Calculated properties

GGA-PBEsol gives Sc2Hf3N4 [P-3m1] a formation energy per atom of -1.83 eV atom⁻¹. r²SCAN predicts that triclinic NaPO3 [P-1, #2] has a cell volume per atom of 12.7 Å3/atom. Experimentally, NaPO3 (P21/c) has a volume of 13.00 Å³/atom (diffraction). r²SCAN predicts that cubic La3Cu3Bi4 [I-43d, #220] has a cell volume per atom of 25.6 Å3/atom. r²SCAN gives monoclinic Ca2AgSi2 [C2/m, #12] a calculated band gap of 0.00 eV. r²SCAN gives monoclinic Mg3Ta2O8 [C2/c, #15] a ρ_calc of 5.84 g/cm3, an E_hull (compound itself excluded from the hull) of 57 meV per atom and an E_coh per atom of 6.42 eV atom⁻¹. r²SCAN for the defects, against the other code's G0W0 band edges gives rock-salt SrO [Fm-3m, #225] a p-type pinning energy E_pin(p) − E_VBM(G₀W₀) of 0.75 eV and a depth of the n-type pinning level below the G₀W₀ quasiparticle CBM of -0.09 eV. r²SCAN gives Mg17AgAl11 [Cm] a formation energy per atom of -0.03 eV atom⁻¹. derived from HSE06, and from a hydrogen-like model (on r²SCAN's band mass), and from the study of a defect (r²SCAN, against HSE06's band edges) gives the H_{i} defect in LiNbO3-type ZnSnO3 [R3c, #161] a formation energy of H⁺ with the Fermi level at the H donor level of 1.26 eV. band alignment in G0W0 (on r²SCAN's bands) predicts that a (110)-oriented cubic ordered Cd0.25Zn0.75S surface [P-43m, #215] has an E_vac − E_VBM at the G0W0 level of 7.26 eV, an electron affinity χ at the G_0W_0 level of 4.00 eV, a conduction-band margin for H₂ generation at pH 7 from one-shot GW of 0.02 eV, a hole driving force for water oxidation (G0W0, pH 7) of 2.01 eV and a G₀W₀ minimum band-edge margin for overall water splitting at neutral pH on the lowest-energy surface of 0.02 eV. r²SCANh predicts that triclinic La7InAl7AsO24 [P1, #1] has a ρ_calc of 6.36 g/cm3 and an E_hull (compound itself excluded from the hull) of 83 meV per atom. r²SCAN gives In2SiSe [I-42d] a formation energy per atom of -0.27 eV atom⁻¹. r²SCAN+rVV10 gives rhombohedral CsMo6Te7 [R-3, #148] a bulk modulus B of 35 GPa.